DFT results

beta-trisilicon tetranitride
functional: PBE
remark: doubtful: it includes the strain energy of another functional's geometry
enthalpy of formation: -1.07 eV atom⁻¹
experiment: formation enthalpy = -828 kJ/mol (powder, 298.15 K, fluorine combustion calorimetry)

Zn2MgO3 (space group Cmc21), Cmc21 ordering, 56% unlike pairs
functional: PBE+D3(BJ)
remark: doubtful: it includes the strain energy of another functional's geometry
enthalpy of formation: -1.81 eV atom⁻¹

MgZnO2 (space group P3m1), P3m1 order with 33% unlike pairs
functional: PBE+D3
remark: doubtful: it includes the strain energy of another functional's geometry
enthalpy of formation: -2.20 eV atom⁻¹

VInSr2S6 (space group Pmm2)
functional: PBE
remark: doubtful: it includes the strain energy of another functional's geometry
enthalpy of formation: -1.13 eV atom⁻¹

AgTiCo2 (space group Pmm2)
functional: r²SCAN
remark: doubtful: it includes the strain energy of another functional's geometry
enthalpy of formation: 0.23 eV atom⁻¹

Zn7S6Se (space group Imm2)
functional: PET-OMat-S (machine-learned potential)
enthalpy of formation: -0.80 eV atom⁻¹

Cd3SeTe2 (space group Cm), Cm ordering, 39% unlike pairs
functional: PBE+D3
enthalpy of formation: -0.48 eV atom⁻¹

Zr2ScKO6 (space group Pmm2)
functional: PBE
enthalpy of formation: -3.05 eV atom⁻¹

NbZrCN (space group R3m)
functional: LDA
enthalpy of formation: -1.47 eV atom⁻¹

PbCrSr2O6 (space group Fm-3m)
functional: r2SCAN+rVV10
remark: doubtful: it includes the strain energy of another functional's geometry
enthalpy of formation: -2.29 eV atom⁻¹

TaAsCl (space group P-6m2), P-6m2 ordering, 0% unlike pairs
functional: PBE+D3(BJ)
enthalpy of formation: -0.54 eV atom⁻¹

GaFe2 (space group Cmmm)
functional: PBEsol
enthalpy of formation: -0.01 eV atom⁻¹

Al2LuLaO6 (space group Pmma), Pmma ordering, 33% unlike pairs
functional: PBE+D3(BJ)
remark: doubtful: it includes the strain energy of another functional's geometry
enthalpy of formation: -3.41 eV atom⁻¹

SnPbCa2F8 (space group P4mm)
functional: PET-MAD-S 1.6+D3(BJ) (machine-learned potential)
enthalpy of formation: -3.27 eV atom⁻¹

Ga2CS (space group R3m)
functional: r2SCAN+rVV10
enthalpy of formation: -0.19 eV atom⁻¹

SnZn7S4Se4 (space group Cmmm)
functional: MACE-MPA-0 (machine-learned potential)
enthalpy of formation: -0.42 eV atom⁻¹

bismuth scandium oxide (space group R3m)
functional: PBE
remark: doubtful: it includes the strain energy of another functional's geometry
enthalpy of formation: -2.33 eV atom⁻¹

TaMo2N3 (space group P-3m1)
functional: PBE+SOC
enthalpy of formation: -0.55 eV atom⁻¹

LuScSe3 (space group R-3c)
functional: PBE
enthalpy of formation: -1.51 eV atom⁻¹

VTaZrSi6 (space group P2)
functional: RPBE
remark: doubtful: it includes the strain energy of another functional's geometry
enthalpy of formation: -0.43 eV atom⁻¹

GaB3N3As (space group Pmm2)
functional: PET-MAD-S 1.6 (machine-learned potential)
remark: doubtful: it includes the strain energy of another functional's geometry
enthalpy of formation: -0.24 eV atom⁻¹

Au3Ag3Sn2 (space group Pmm2)
functional: PBEsol+D3(BJ)
remark: doubtful: it includes the strain energy of another functional's geometry
enthalpy of formation: 0.02 eV atom⁻¹

Ga4Al2P3As3 (space group P3m1)
functional: r²SCAN
enthalpy of formation: -0.54 eV atom⁻¹

MoW2Ta (space group F-43m)
functional: PBE+SOC
enthalpy of formation: -0.10 eV atom⁻¹

Hg6SSe3Te2 (space group P3m1)
functional: LDA
enthalpy of formation: -0.17 eV atom⁻¹

MgTe (space group Fm-3m), started as P3221
functional: PET-MAD-S 1.6+D3(BJ) (machine-learned potential)
enthalpy of formation: -1.02 eV atom⁻¹
experiment: MgTe (P63mc): formation enthalpy = -208 kJ/mol, or -1.08 eV/atom (powder, tabulated experimental enthalpy)

Ta3WSTe7 (space group Pm)
functional: rev-vdW-DF2
enthalpy of formation: -0.32 eV atom⁻¹

MgNb2O6 (space group P21212)
functional: SevenNet-0+D3(BJ) (machine-learned potential)
enthalpy of formation: -2.66 eV atom⁻¹
experiment: MgNb2O6 (Pbcn): formation enthalpy = -2576 kJ/mol (powder, DSC heat of reaction of MgO with Nb2O5)

Ba4Cr3O10 (space group I4/mmm)
functional: PBE+U
enthalpy of formation: -2.59 eV atom⁻¹

Ga10SrBa (space group P6/mmm)
functional: PET-OMAD-S (machine-learned potential)
enthalpy of formation: -0.27 eV atom⁻¹

FePtRbF5 (space group Imma)
functional: PBE+U
enthalpy of formation: -2.27 eV atom⁻¹

ZnSnO2 (space group P4mm)
functional: LDA
enthalpy of formation: -1.25 eV atom⁻¹